First-principles data

Crystal	Space group	System	Method	Remark	Result	expt.
CaYSeS	P4mm	2 + 2 superlattice	rMS-RPBEl	doubtful: it includes the strain energy of another functional's geometry	formation energy -1.92 eV atom⁻¹	-
TiCo2P2	P-3m1	-	mBEEF	doubtful: it includes the strain energy of another functional's geometry	formation energy -0.77 eV atom⁻¹	-
Cu2InGaO4	R-3m	2 + 2 superlattice	HSE06	-	average electron effective mass 0.48 m_0	-
NbMoRu2Co2	P-3m1	2 + 2 superlattice	r2SCAN	-	R(589 nm) 65.58 %; optical constant n at 589 nm 5.176; extinction coefficient at 589 nm 4.691; optical constant n at 193 nm 1.017; extinction coefficient at 193 nm 2.858	-
RuCo	Pmma	-	PBEsol	-	calculated band-gap energy 0.00 eV	-
CuGeAsTe	R3m	-	HSE06	-	calculated band-gap energy 0.00 eV	-
Te2As2S	-	two-dimensional structure, two layers, parallel, Te over S	r2SCAN+D3(BJ)	-	conduction band minimum below the vacuum level 3.96 eV	-
BaLaCuSe3	P21/m	-	PBEsol	-	volume per atom 28.2 Å3/atom	-
MgIrRuCoC	Pmm2	2 + 2 superlattice	MACE-MPA-0 (machine-learned potential)	-	formation energy -0.06 eV atom⁻¹	-
Fe2Ni5Pd5	Pmma	2 + 2 superlattice	EAM (force field)	-	bulk modulus K 158 GPa	-
Y6Ru4ZnCd	P4/mmm	2 + 2 superlattice	r2SCAN	-	volume per atom 21.2 Å3/atom	-
MgSiN2	Cm	-	SCAN	-	calculated band-gap energy 3.03 eV	MgSiN2 (Pna21): band gap 5.6 eV (X-ray emission and absorption)
Cs2BiSbTe4	Pm	1 + 1 superlattice	PBEsol+D3(BJ)	-	average electron effective mass 0.14 m_0	-
CrMnAsP	Pm	1 + 1 superlattice	HSE12	-	net spin moment 1.11 μ_B/atom	-
CrMnP2	Pmn21	-	PBEsol	-	calculated band-gap energy 0.00 eV	-
Sr2MgZnP2F2	P21/m	2 + 2 superlattice	r2SCAN	-	formation energy -2.21 eV atom⁻¹	-
AgBi	Pmma	-	r2SCAN	-	optical constant n at 193 nm 0.799; extinction coefficient at 193 nm 1.966	-
tetragonal YNbO4	I41/a	-	mBEEF	-	calculated band-gap energy 4.28 eV	YNbO4 (C2/c): optical gap 4.3 eV (luminescence excitation spectrum)
zinc-blende ZnS	F-43m	-	PBEsol	-	volume per atom 19.2 Å3/atom	volume 19.78 Å³/atom (diffraction)
CeAgOS	P4/nmm	-	HSE06	-	maximum local spin moment 0.951 μB	-
VMoNi4	Pmmn	2 + 2 superlattice	mBEEF	-	mean density of states in a window of roughly ±0.4 eV centred on EF 0.731 states/eV per atom	-
SrMgCoGa2	P4/mmm	-	PBEsol	-	formation energy -0.28 eV atom⁻¹	-
Al2NbVO8	Pmma	2 + 2 superlattice	PBEsol	-	formation energy -2.61 eV atom⁻¹	-
CeS2	Fm-3m	-	r2SCAN	-	median optical transition energy 2.430 eV	-